First-principles data

formula & symmetry & system & functional & remark & result & measured \\
\hline
Sc2Se2Te & Immm, No. 71 & - & GGA-PBEsol & - & lowest zone-centre optic mode frequency (negative when imaginary) 48.39 cm-1 & - \\
hexagonal close-packed ruthenium & - & under uniaxial strain of +1.5% in the [0001] direction & N12 & - & lowest zone-centre optic mode frequency (negative when imaginary) 187.6 cm-1 & - \\
ordered KYSe0.5S1.5 & Cm, No. 8 & - & HSE & doubtful: it includes the strain energy of another functional's geometry & mixing energy relative to KYS2 and KYSe2 in the P-3m1 structure 4.749 meV atom⁻¹ & - \\
V3S5Se & P3m1, No. 156 & - & rVV10 & - & lowest zone-centre optic mode frequency (negative when imaginary) 25.37 cm-1 & - \\
CuNb2Sb3 & P-4m2, No. 115 & under uniaxial strain of +1.5% in the [001] direction & rev-vdW-DF2 & - & mean atomic volume 20.0 A^3/atom & - \\
CuCoZnGa & F-43m, No. 216 & - & AM05 & - & mean atomic volume 12.0 A^3/atom & - \\
In5GaSb6 & C222, No. 21 & - & GGA-PBEsol & - & E_form -0.08 eV per atom & - \\
BiSbGeO5 & Cm, No. 8 & +2.4% [001] uniaxial strain, lateral dimensions fixed & r²SCAN & - & avg. NN distance rNN 1.903 Å; minimum first-shell distance around Ge 1.733 Å; longest Ge–neighbour distance in the first coordination sphere 1.798 Å & - \\
RuIr & P-6m2, No. 187 & - & RPA@r²SCAN & - & E_form -0.05 eV per atom & - \\
Cs2SrZnI2Br4 & I4/mmm, No. 139 & - & HSE & - & E_form -1.69 eV per atom & - \\
Ni2Co3Pd & P-6m2, No. 187 & under biaxial strain of -1% in the (11-20) plane & GGA-PBEsol & - & lowest zone-centre optic mode frequency (negative when imaginary) 74.38 cm-1 & - \\
Zr2AgIn & Cmmm, No. 65 & in the unit cell of Zr2ZnIn & HSEsol+SOC & - & mean density of states in a window of roughly ±0.2 eV centred on EF 0.752 states/eV per atom; average Fermi velocity 4.550 10⁵ m/s & - \\
Na2GeBr2Cl2 & Cmmm, No. 65 & under uniaxial strain of +3% in the [010] direction & PET-OMat-S (machine-learned potential) & - & mean atomic volume 28.6 A^3/atom & - \\
CuAl3 & C2/m, No. 12 & - & HSE12s+SOC & - & mean atomic volume 15.2 A^3/atom & - \\
LaCu2GaGe & I4mm & - & HSE & - & mean atomic volume 18.5 A^3/atom & - \\
LiAgAl2S4 & I-4, No. 82 & - & r²SCAN+D3(BJ) & - & static dielectric constant κ 6.9 & - \\
CsSbN & C2/m & - & PET-OMAD-S (machine-learned potential) & - & mean atomic volume 37.2 A^3/atom & - \\
wurtzite MgTe & P63mc & - & GGA-PBEsol & - & orientation-averaged phonon thermal conductivity at 300 K 8.190 W/m-K; in-plane (⊥ c) lattice thermal conductivity at 300 K 7.779 W/m-K; lattice contribution to the c-axis thermal conductivity at 300 K 9.014 W/m-K; orientation-averaged phonon thermal conductivity at 300 K for isotopically pure material 8.414 W/m-K & - \\
SrN6 & Fddd, No. 70 & 5 GPa & PET-MAD-S 1.6 (machine-learned potential) & - & lowest zone-centre optic mode frequency (negative when imaginary) -30.20 cm-1 & - \\
PtCu3 & C2/m, No. 12 & - & r²SCAN & - & lowest zone-centre optic mode frequency (negative when imaginary) 99.07 cm-1 & - \\
VPd2Cu & P4/mmm, No. 123 & - & PET-OMAD-S (machine-learned potential) & - & elastic stiffness c44 113.0 GPa; Voigt-Reuss-Hill Poisson ratio ν_VRH 0.321; longitudinal acoustic velocity (polycrystalline average) 5.336 km/s; transverse elastic wave velocity in the polycrystal 2.737 km/s; Debye temperature derived from elastic moduli 385.1 K & - \\
open-framework silicon (Si24) & - & under biaxial strain of -0.5% in the (010) plane & DFT-LDA & - & mean atomic volume 21.0 A^3/atom & unstrained Si (Fd-3m): volume 20.02 Å³/atom (diffraction) \\
ScGaAlN3 & P3m1, No. 156 & - & PET-OMat-S (machine-learned potential) & - & Voigt–Reuss–Hill shear modulus 124.9 GPa; isotropic Young's modulus in the Voigt–Reuss–Hill (VRH) scheme 313.4 GPa; elastic stiffness c11 432.7 GPa; elastic stiffness c12 127.0 GPa; elastic stiffness c13 83.51 GPa; elastic stiffness c33 465.9 GPa & - \\
ordered Cs0.25Rb0.5K0.25H & P4/mmm, No. 123 & - & HSE & - & conduction-band effective mass 0.52 m_e & - \\
ordered InAs0.25Sb0.75 & Pmm2, No. 25 & - & HSE & - & computed band gap Eg 0.21 eV & - \\
Cs2PbF6 & P-3m1, No. 164 & - & PET-MAD-S 1.6 (machine-learned potential) & without LO-TO splitting & ω_max(Γ) 502 cm-1 & - \\
Ir2ZnGe & Fm-3m & on the lattice of Ni2ZnGe & r²SCAN & - & mean density of states in a window of roughly ±0.2 eV centred on EF 0.340 states/eV per atom; average Fermi velocity 4.399 10⁵ m/s; direction-averaged ωp 5.637 eV; direction-averaged ρλ 14.81 10⁻¹⁶ Ω m² & - \\
CsCaScF6 & P-6 & - & PET-MAD-S 1.6 (machine-learned potential) & - & elastic stiffness c44 42.65 GPa; Voigt-Reuss-Hill Poisson ratio ν_VRH 0.329; longitudinal acoustic velocity (polycrystalline average) 5.202 km/s; transverse elastic wave velocity in the polycrystal 2.627 km/s; Debye temperature derived from elastic moduli 366.0 K & - \\
Cd3BeS3Te & R3m, No. 160 & - & r²SCAN & doubtful & hole effective mass mh* harmonically averaged over directions 0.490 m_e & - \\
In4AlGaP2As4 & Cm, No. 8 & under biaxial strain of +0.75% in the (001) plane & r²SCAN & - & strain energy 1.277 meV atom⁻¹; mean in-plane stress σ∥ (positive = tensile) 1.051 GPa & - \\
ordered Mg0.5Cd0.5S & R3m, No. 160 & under uniaxial strain of +1% in the [0001] direction & r²SCAN & - & mean atomic volume 24.1 A^3/atom & - \\
CaCuZn2 & R3m, No. 160 & - & r²SCAN & - & ρ(300 K) 11.6 uOhm cm & - \\